pyrochlore Ca2Ta2O7: theory against experiment

### Volume
| source | value | notes |
|---|---|---|
| GGA-PBE | 13.27 Å³/atom | calculated |
| r2SCAN meta-GGA | 12.9 Å³/atom | calculated |
| B3LYP+SOC | 13.18 Å³/atom | calculated |
| r2SCAN+SOC | 12.89 Å³/atom | calculated |
| revTPSS | 13.1 Å³/atom | calculated |
| WC | 12.88 Å³/atom | calculated |
| GGA-PBEsol | 12.84 Å³/atom | calculated |
| LAK | 13.14 Å³/atom | calculated |
| HSEsol | 12.63 Å³/atom | calculated |
| SCAN | 12.85 Å³/atom | calculated |
| PET-MAD-S 1.6 (machine-learned potential) | 12.85 Å³/atom | calculated |
| PBE0 | 12.9 Å³/atom | calculated |
| r2SCAN+D3(BJ)-ATM | 12.83 Å³/atom | calculated |
| HSE06 hybrid DFT | 12.9 Å³/atom | calculated |
| experiment | 12.67 Å³/atom | diffraction |

### Lattice constant a
| source | value | notes |
|---|---|---|
| HSE06 hybrid DFT | 10.44 Å | calculated |
| r2SCAN meta-GGA | 10.43 Å | calculated |
| GGA-PBEsol | 10.42 Å | calculated |
| GGA-PBE | 10.53 Å | calculated |
| experiment | 10.42 Å | pyrochlore |